First-principles data

* K4Si23 (Pm-3n): MS2 longitudinal sound velocity 8.22 km/s, transverse acoustic velocity 4.97 km/s, Debye temperature 603 K; vs observed: Debye temperature = 577 K (type-I clathrate)
* ceria (cerium dioxide): r2SCAN0 (remark: of the electrons alone, at long wavelengths) refractive index n 2.31, birefringence Δn 0.000; vs observed: refractive index = 2.2 (fluorite, infrared)
* Cs₂TlAgBr₆ (cesium thallium silver bromide) (Fm3̄m): B3LYP calculated min. direct gap 0.40 eV; vs observed: band gap = 0.95 eV
* xenotime yttrium orthophosphate: HSE06 calculated min. direct gap 8.05 eV; vs observed: optical gap = 8.55 eV (powder, 7 K, exciton peak in VUV luminescence excitation spectrum)
* willemite-type zinc germanate: BLYP volume 14.2 Å³/atom; vs observed: volume = 13.41 Å³/atom (diffraction)
* Sr2ZnSn2OS6 (P-421m): HSE06 formation energy -1.33 eV per atom
* L12 Cu₃Au: HSEsol formation energy -0.07 eV per atom; vs observed: formation enthalpy = -29 kJ/mol (320 K)
* double perovskite cesium sodium iron chloride: r2SCAN+D4 formation energy -1.89 eV per atom